rock-salt CaTe (Fm-3m) was studied in PET-MAD-S 1.6 (machine-learned potential) (remark: without LO-TO splitting), where its highest Γ-point phonon frequency equals 157 cm-1.
BrIKRb (P4/mmm) (+2.4% equibiaxial strain in (001)) was studied in GW (G0W0@PBE), where its computed min. direct gap equals 6.152 eV.
Within PBEsol, ordered Si0.5Ge2.5N4 (I-4) is found to have a computed energy gap of 2.25 eV.
Within LDA, copper monoselenide (P42/mmc) is found to have an average volume per atom of 20.1 Å³/atom. In the lab, CuSe (P63/mmc) shows a volume of 19.31 Å³/atom (diffraction).
Within SCAN, GeO4Sn2Zn (Cm) is found to have a hole conductivity effective mass (directional harmonic mean) of 2.452 m_0.
the lead strontium titanium oxide PbSrTi2O6 (P4mm) (under uniaxial strain of +1.5% in the [110] direction) was studied in PET-OMat-S (machine-learned potential), where its strain energy equals 1.599 meV per atom and its uniaxial tensile stress (negative in compression) equals 2.897 GPa.
Within r2SCAN, a 2D slab of zirconium(IV) sulfide (fixed PtS2 cell) is found to have an ionization energy of 6.48 eV.
Within PBE, AgAuSb2 (Cmmm) (pressure: 1.5 GPa) is found to have an average volume per atom of 23.3 Å³/atom.